DFT results

When ScPt (Pm-3m) (on the lattice of ScAg) is calculated with GGA-PBEsol (remark: doubtful), the DOS near E_F (about ±0.2 eV) is 0.583 states/eV per atom and the average v_F is 7.668 10⁵ m/s. When Cd2AlIn3O8 (R-3m) (+3.6% biaxial strain in the (0001) plane) is calculated with PET-MAD-S 1.6 (machine-learned potential), the volume is 13 Å^3/atom. We ran GGA-PBEsol on β-cristobalite SiO2 (Fd-3m) (-1% (111) biaxial strain) and found that its E_strain is 3.061 meV per atom and its half-trace of the in-plane stress tensor (compression negative) is -2.842 GPa. We ran PBE+U on CuZn2As2O8 (P-1) (+2.25% biaxial strain in the (010) plane) and found that its largest single-site spin moment (m_max) is 0.693 μ_B. When wurtzite MgTe (P6_3mc) is calculated with GGA-PBEsol, the volume is 33 Å^3/atom. Measurements on MgTe (P63mc) find a volume of 33.00 Å³/atom (diffraction). We ran PET-OMat-S (machine-learned potential) on ZrTi4V2N7 (R3m) (+2% (0001) biaxial strain) and found that its E_strain is 9.680 meV per atom and its half-trace of the in-plane stress tensor (compression negative) is 7.724 GPa. We ran LDA on SrCaZr2O6 (I-42m) (uniaxially strained by +2% along [001]) and found that its calculated band gap is 3.6 eV. We ran GGA-PBE on Sn4Se3S (Pm-3m) and found that its frequency of the lowest Γ-point optical mode (negative values denote imaginary frequencies) is -88.78 cm^-1.